Calculated properties

Compound; Space group; System; Method; Remark; Volume [Å³ per atom]; experiment
Heusler TiFe2Sn; Fm-3m, No. 225; -; LDA; -; 12.9; volume 14.01 Å³/atom (diffraction)
Mo1 S4 W1; P-6m2, No. 187; -1% [11-20] uniaxial strain; BEEF-vdW; -; 19.4; -
Si1 Y3 Zn2; P4/mmm, No. 123; -; r2SCAN; -; 22.3; -
Ag1 Cl3 Na2; Immm, No. 71; under biaxial strain of -1% in the (001) plane; r2SCAN; -; 21.6; -
La4ZrPb3O4; I4mm; -; HSE06; -; 24.4; -
Ga3 In2 P4 Sb1; R3m, No. 160; under biaxial strain of +1.6% in the (0001) plane; PBEsol; -; 24.4; -
Al1 Cd1 Ga1 Se3 Te1; P1, No. 1; -; BEEF-vdW; -; 29.1; -
BaSr2FeO5; Immm; -; PBEsol; doubtful; 14.1; -